DFT results

When ZrRuCl<sub>6</sub> [P31m] is calculated with vdW-DF2, the volume is 25.5 Å³ per atom.
When ordered Sn<sub>0.25</sub>Si<sub>0.75</sub> [Cm] is calculated with DFT (LDA), the volume is 22.5 Å³ per atom.
We ran DFT-PBEsol on HgBr<sub>3</sub> [C2] and found that its volume is 35.9 Å³ per atom.
We ran PET-OMat-S (machine-learned potential) on Ca<sub>4</sub>Cd<sub>4</sub>Si<sub>3</sub>Ge [I4mm] and found that its bulk modulus is 49 GPa.
We ran MACE-MPA-0 (machine-learned potential) on SRO [I4/mcm] (+1% [001] uniaxial strain) and found that its lowest optical phonon at the zone centre (negative if imaginary) is -60.71 cm⁻¹.
We ran GAM on CdPb<sub>3</sub>Sn<sub>2</sub>Te<sub>6</sub> [Pm] (at 3 GPa) and found that its volume is 34.6 Å³ per atom.
We ran r²SCAN+rVV10 on alpha-bismuth (-1.5% [1-100] uniaxial strain) and found that its volume is 35.4 Å³ per atom. In the lab, unstrained Bi (R-3m) shows a volume of 34.99 Å³/atom (4 K, diffraction).
We ran HSE06+D3(BJ) on WNbS<sub>4</sub> [P-6m2] and found that its energy of formation is -1.12 eV per atom.
We ran DFT-PBEsol on LaZn [Pm-3m] (on the lattice of LuZn) and found that its density of states within about 0.2 eV of the Fermi level is 0.839 states/eV per atom and its mean Fermi velocity is 5.714 10⁵ m/s.
We ran DFT (r2SCAN) on GdCo<sub>3</sub>B<sub>2</sub> [P6/mmm] and found that its net moment is 1.33 μB per atom. When it is measured, the saturation moment per atom is 1.15 μB.
We ran DFT (LDA) on Ca<sub>3</sub>NP [P6<sub>3</sub>/mmc] and found that its volume is 20.1 Å³ per atom. Measurements on Ca3NP (Pm-3m) find a volume of 21.16 Å³/atom (diffraction).
We ran OFR2 on Na<sub>2</sub>LaBiTe<sub>3</sub>S [Pm] and found that its volume is 30.4 Å³ per atom.
We ran r²SCAN0+SOC on B<sub>5</sub>P<sub>2</sub>As<sub>2</sub>Sb [Imm2] and found that its calculated band gap is 1.93 eV.
We ran DFT-PBEsol on In<sub>3</sub>GaAl<sub>2</sub>Sb<sub>6</sub> [Pmm2] and found that its calculated smallest direct gap is 0.189 eV.
We ran DFT-PBEsol on Ag2ZnO4 [I41/a] and found that its volume is 11.4 Å³ per atom.
When aluminum monoxycarbide [R-3m] is calculated with DFT (r2SCAN), the volume is 9.9 Å³ per atom.
When RuBiSe [P2<sub>1</sub>/c] is calculated with vdW-DF3-opt1, the calculated smallest direct gap is 0.500 eV.
When Ag<sub>2</sub>Ga<sub>2</sub>TeSe<sub>3</sub> [C2] is calculated with hybrid DFT (HSE06), the volume is 26.5 Å³ per atom.
When TaTiW<sub>6</sub> [P4/mmm] is calculated with DFT-PBEsol, the lowest optical phonon at the zone centre (negative if imaginary) is 128.1 cm⁻¹, the resistivity from phonons at 300 K (in the basal plane) is 4.522 μΩ cm, the resistivity from phonons at 300 K (along c) is 4.500 μΩ cm, the electron-phonon coupling constant λ is 0.198 and the electrons' mean free path at 300 K is 19.80 nm.
When Au4Cu2Ga [I4/mmm] is calculated with DFT-PBEsol, the density of states within about 0.2 eV of the Fermi level is 0.300 states/eV per atom.
When AlGeS<sub>2</sub> [R-3m] (same cell size and shape as AlSnS<sub>2</sub>) is calculated with DFT-PBEsol, the mean Fermi velocity is 4.678 10⁵ m/s, the Drude plasma energy (mean over directions) is 3.701 eV, the Drude plasma energy (in the basal plane) is 4.001 eV, the Drude plasma energy (along c) is 3.014 eV, the resistivity times mean free path, ρλ (mean over directions) is 23.31 10⁻¹⁶ Ω m² and the resistivity times mean free path, ρλ (in the basal plane) is 20.05 10⁻¹⁶ Ω m².
We ran rev-vdW-DF2 on Sn<sub>2</sub>Ge<sub>2</sub>Se<sub>2</sub>STe [Pm] and found that its energy of formation is -0.33 eV per atom.
When SrMgAg<sub>2</sub>Ga<sub>2</sub> [P-3m1] is calculated with hybrid DFT (HSE06), the lowest optical phonon at the zone centre (negative if imaginary) is 60.65 cm⁻¹.
We ran rVV10 on HfTiSnS₆ [R3] and found that its energy of formation is -1.15 eV per atom.